Computed values

According to PET-OMat-S (machine-learned potential), HgBa2TeO6 [Fm-3m, no. 225] has a bulk modulus of 103 GPa. At the r2SCAN level, Zn4Sn2SiGeN8 [P1] shows a theoretical band gap of 1.5 eV. In the lab, ZnGeN2 (Pna21) at ambient pressure shows a volume of 11.40 Å³/atom (diffraction). At the PET-OMat-S (machine-learned potential) level, ZnGeN2 [Ima2] (at 10 GPa) shows a volume of 12 Å³/atom. According to PBE+D3(BJ), W3MoS2Se6 [P3m1] (+1.6% biaxial strain in the (0001) plane) has a strain normal to the (0001) plane of -0.590 %. At the HSE06@PBE level, Al2LuLaO6 [P-3m1, no. 164] ((11-20) plane strained biaxially by +2.25%) shows a theoretical band gap of 5.1 eV. At the PBE level, Ba2SnTiO6 [Fm-3m] (remark: doubtful: it includes the strain energy of another functional's geometry) shows a formation energy of -2.6 eV/atom. At the WC level, Ni2Mn [I4/mmm, no. 139] shows a density of states within about 0.2 eV of the Fermi level of 1.111 states/eV per atom, a mean Fermi velocity of 2.738 10⁵ m/s, a spin polarisation near the Fermi level of 6.03 % and a largest spin moment on one atom of 3.164 μB. According to PW91, PbFeO2 [P4/mmm] (remark: doubtful) has a volume of 14 Å³/atom. As measured, ThSi2 (P6/mmm) has a formation enthalpy of -174.1 kJ/mol (hexagonal, 298 K). At the PBEsol level, ThSi2 [P6/mmm, no. 191] shows a formation energy of -0.7 eV/atom. At the PET-OMat-S (machine-learned potential) level, Pd2AgCo2Si5 [P4mm, no. 99] (remark: without LO-TO splitting) shows a highest zone-center phonon of 346 cm-1. At the SevenNet-l3i5 (machine-learned potential) level, a sheet of Hf2S2SeTe (ε_biax = +1.2% in plane) shows an energy relative to the unstrained cell of 2.525 meV/atom and a mean in-plane stress, positive in tension of 0.811 N/m. At the r2SCAN level, ScCuSiO4 [I212121, no. 24] (under 3 GPa) shows a volume of 11 Å³/atom. According to PET-OMAD-S (machine-learned potential), NiCo2Si6 [I4/mmm, no. 139] (uniaxially strained by -1% along [110]) has a volume of 13 Å³/atom. As measured, TiO2 (anatase, I41/amd) has an electron mass of 1 m_e (single crystal). According to PBEsol, TiO2 [P42/nmc, no. 137] has an electron effective mass of 0.69 m_e. According to r2SCAN, NiMgKF6 [Imma, no. 74] has a largest spin moment on one atom of 2.190 μB. At the rVV10 level, WMo3S8 [P-6m2] (-1.6% biaxial strain in the (0001) plane) (remark: without LO-TO splitting) shows a highest zone-center phonon of 453 cm-1. According to PBE, Sr2ZrRuO6 [I4/m] (+0.5% uniaxial strain along [100]) has a magnetic moment of 0.2 μB/atom. At the SevenNet-0 (machine-learned potential) level, PbB2GeO6 [R-3, no. 148] (biaxially strained by +3% in the (0001) plane, cell otherwise fixed) shows an energy relative to the unstrained cell of 20.17 meV/atom and a mean in-plane stress, positive in tension of 8.905 GPa. At the PBE+U level, InMnO3 [P63/mmc] (-0.8% biaxial strain in the (0001) plane) (remark: not the ground state) shows a magnetic moment of 0.8 μB/atom. In the lab, SrSi2 (P4332) shows a volume of 23.26 Å³/atom (diffraction). At the PBEsol level, SrSi2 [P-3m1, no. 164] shows a volume of 23 Å³/atom. At the PBE level, V3HfC4 [C2/m, no. 12] shows a density of states within about 0.2 eV of the Fermi level of 0.509 states/eV per atom. At the LDA level, ZnSiO3 [Ibam, no. 72] (uniaxially strained by -0.5% along [010]) shows a hole mass (harmonic mean over directions) of 1.624 m_e. According to r2SCAN+SOC, a sheet of TiSTe (uniaxially strained by +2% along a shortest lattice vector) (remark: doubtful) has a work function of 5.0 eV. At the PET-OMat-S (machine-learned potential) level, AlNiCoTa [P4mm, no. 99] shows an elastic constant C44 of 114.8 GPa, a Poisson's ratio (Hill average) of 0.305, a longitudinal speed of sound in a polycrystal of 5.364 km/s, a transverse speed of sound in a polycrystal of 2.843 km/s and an elastic Debye temperature of 402.2 K. According to HSE06, GeBiInTe4 [P2, no. 3] has a theoretical band gap of 0.0 eV. At the WC level, CdZn9 [Amm2] (+1.5% biaxial strain in the (001) plane) (remark: doubtful: the k-mesh, or the interpolation on it, may be too coarse) shows a density of states within about 0.2 eV of the Fermi level of 0.251 states/eV per atom. At the PBE+D3(BJ) level, AlNO4 [P3221, no. 154] shows an electron effective mass of 0.58 m_e. At the MACE-MPA-0+D3(BJ) (machine-learned potential) level, BN [F-43m] (-0.8% biaxial strain in the (001) plane) shows an energy relative to the unstrained cell of 1.662 meV/atom and a mean in-plane stress, positive in tension of -5.623 GPa. According to RPBE, Rb2NiTe2 [Immm] (+2% uniaxial strain along [010]) has a theoretical smallest direct gap of 0.661 eV. At the PBE+D3(BJ) level, MoWS2Se2 [P-6m2, no. 187] (biaxially strained by +3% in the (0001) plane, cell otherwise fixed) shows a mean distance to the nearest neighbour of 2.490 Å, a shortest distance from S to its first shell of neighbours of 2.440 Å and a longest distance from S to its first shell of neighbours of 2.440 Å. According to PET-OMat-S (machine-learned potential), LaAl [Pm-3m, no. 221] has a bulk modulus of 50 GPa. According to LDA, V2TiBaO8 [I-4m2, no. 119] has a lattice constant a of 7.197 Å, a lattice constant c of 6.039 Å, a density of 4.407 g/cm³, a mean distance to the nearest neighbour of 1.813 Å, a shortest distance from Ti to its first shell of neighbours of 2.113 Å and a longest distance from Ti to its first shell of neighbours of 2.204 Å.